First-principles data

DFT-HSE06 run on rock-salt KBr in Fm-3m finished: calculated minimum direct energy gap = 5.546 eV; vs measured: band gap 7.3 eV (threshold of recombination-luminescence excitation)
DFT-PBE run on trigonal TaNb₂C₃ in P-3m1, +3.6% axial strain in the [0001] direction finished: a-axis length = 3.140 Å, unit cell dimension c = 8.047 Å, calculated density = 9.733 g/cm3, mean nearest-neighbour distance = 2.248 Å, smallest first-neighbour distance of carbon = 2.245 Å, first-shell C bond distance (max.) = 2.270 Å
DFT-PBE run on GePbCSn in Pmm2 finished: density of states N(E) averaged over approximately E_F ± 0.2 eV = 0.346 states/eV per atom, ⟨v_F⟩ = 6.331 10⁵ m/s
MACE-MPA-0 (machine-learned potential) run on trigonal Sn₃N₄ in P31c finished: shear modulus (VRH average) = 40.40 GPa, E_Hill = 108.2 GPa, elastic tensor component C11 = 166.2 GPa, elastic tensor component C12 = 85.59 GPa, elastic tensor component C13 = 81.78 GPa, elastic tensor component C33 = 180.9 GPa; vs measured: Sn3N4 (γ, spinel, Fd-3m): shear modulus 64 GPa (nanoindentation)
DFT (LDA) run on orthorhombic ScB₃N₄ in Imm2, pressure: 3 GPa finished: calculated minimum direct energy gap = 1.816 eV
PBE+D3(BJ) run on ordered GaTe₀.₂₅S₀.₂₅Se₀.₅, 2D form (remark: doubtful) finished: E_vac − E_CBM = 3.8 eV
GW (G0W0@PBE) run on orthorhombic GaSBr in Pmmn, -3.6% axial strain in the [010] direction finished: calculated energy band gap = 2.2 eV
SCAN run on half-Heusler MgCuSn finished: density of states N(E) averaged over approximately E_F ± 0.2 eV = 0.328 states/eV per atom, ⟨v_F⟩ = 10.28 10⁵ m/s
DFT (LDA) run on ordered Zr₀.₅Ti₀.₅PCl, 2D form (remark: doubtful) finished: density of states N(E) averaged over approximately E_F ± 0.2 eV = 0.132 states/eV per atom
optB88-vdW run on double perovskite Cs2AgInBr6 in Fm-3m (remark: doubtful: the gap is so narrow that the bands may be crossed or inverted) finished: calculated energy band gap = 0.1 eV; vs measured: optical gap 2.36 eV (powder, diffuse reflectance)
PBE+D3(BJ) run on PbCdSe2 in P-6m2 finished: a-axis length = 4.328 Å, unit cell dimension c = 16.58 Å, calculated density = 5.899 g/cm3, mean nearest-neighbour distance = 2.707 Å
DFT-PBEsol run on monoclinic In₂Ga₂NAs₃ in Pm, (100) plane strained biaxially by +1%, remaining dimensions unchanged finished: mean nearest-neighbour distance = 2.307 Å, smallest first-neighbour distance of indium = 2.186 Å, first-shell In bond distance (max.) = 2.224 Å
DFT-PBE run on tetragonal Cr₂HF in P-4m2 (remark: not the ground state) finished: net magnetization = 1.4 μ_B/atom
DFT-r2SCAN run on tetragonal Sr₂BiNbO₆ in P4/mmm finished: density of states N(E) averaged over approximately E_F ± 0.2 eV = 0.129 states/eV per atom
DFT-HSE06 run on monoclinic Cr₃Se₄ in C2/m, FM spin arrangement finished: largest atomic spin magnetic moment = 3.572 Bohr magnetons; vs measured: Cr3Se4 (C2/m): ordered moment 3 μB (for Cr, 4.2 K, Cr II site)
DFT-PBE run on tetragonal Ba₂SnO₄ in I4/mmm finished: shear modulus (VRH average) = 51.28 GPa, E_Hill = 130.4 GPa, elastic tensor component C11 = 169.4 GPa, elastic tensor component C12 = 46.43 GPa, elastic tensor component C13 = 62.72 GPa
DFT-PBE run on rhombohedral ScTlSeTe in R3m finished: hole effective mass m_h* harmonically averaged over directions = 0.225 m_e
PW91 run on tetragonal WNb₃ in P4/mmm, under biaxial strain of -0.8% in the (100) plane finished: V/N = 18 Å^3/atom
EAM (force field) run on PtCu5Al2 in R-3m (remark: without LO-TO splitting) finished: maximum zone-center phonon frequency (no LO-TO splitting) = 295 cm^-1
DFT-HSE06 run on orthorhombic ordered Hf₀.₂₅Ti₀.₇₅O₂ in C222, (001) plane strained biaxially by -3%, remaining dimensions unchanged finished: calculated energy band gap = 3.8 eV
DFT-PBE run on rhombohedral Mn₂FeTe₃ in R-3c, pressure: 8 GPa finished: net magnetization = 0.8 μ_B/atom
DFT-PBE run on KLaTi2O6 in Amm2, +3% uniaxial strain along [100], other dimensions held finished: calculated energy band gap = 1.9 eV
DFT-r2SCAN run on ZnH₂O₂, 2D form finished: E_vac − E_CBM = 1.1 eV
CHGNet 0.3.0 (machine-learned potential) run on omega-phase Ti, pressure: 3 GPa finished: V/N = 17 Å^3/atom; vs measured: Ti (P63/mmc) at ambient pressure: volume 17.64 Å³/atom (diffraction)
DFT-PBE run on trigonal TaSiCSn in P3m1 finished: density of states N(E) averaged over approximately E_F ± 0.2 eV = 0.700 states/eV per atom
DFT-PBEsol run on tetragonal LiInO₂ in I4₁/amd, +1% axial strain in the [001] direction finished: mean lateral strain ε_lat = -0.215 %
DFT (LDA) run on NbSiC2 in R3m finished: ρλ figure of merit for basal-plane transport = 14.50 10⁻¹⁶ Ω m², out-of-plane (c-axis) ρλ product = 12.19 10⁻¹⁶ Ω m²
r2SCAN+D3(BJ) run on rhombohedral ordered GaTe₀.₅Se₀.₅ in R3m, (0001) plane strained biaxially by -3.6%, remaining dimensions unchanged finished: strain energy = 27.95 meV per atom, half-trace of the in-plane stress tensor (compression negative) = -4.810 GPa
DFT-r2SCAN run on orthorhombic ordered Ta₀.₅Nb₀.₅MoAl₆ in Pmmm, under biaxial strain of +3% in the (001) plane finished: a-axis length = 3.905 Å, cell parameter along the b axis = 7.890 Å, unit cell dimension c = 8.286 Å, calculated density = 5.136 g/cm3, mean nearest-neighbour distance = 2.759 Å, smallest first-neighbour distance of molybdenum = 2.696 Å
DFT-PBE run on HgCdTe2 in Ima2 finished: calculated density = 6.498 g/cm3, mean nearest-neighbour distance = 2.862 Å, a-axis length = 9.366 Å, cell parameter along the b axis = 9.363 Å, unit cell dimension c = 13.25 Å
DFT-PBEsol run on rhombohedral K₄PBr in R-3m, fixed K₄PCl cell finished: shear modulus (VRH average) = 6.51 GPa, E_Hill = 16.88 GPa, elastic tensor component C11 = 27.30 GPa, elastic tensor component C12 = 11.10 GPa, elastic tensor component C13 = 9.47 GPa, elastic tensor component C33 = 15.34 GPa
DFT (LDA) run on orthorhombic ordered Ge₀.₇₅Si₀.₂₅O₂ in Immm, -1.2% axial strain in the [100] direction finished: V/N = 9 Å^3/atom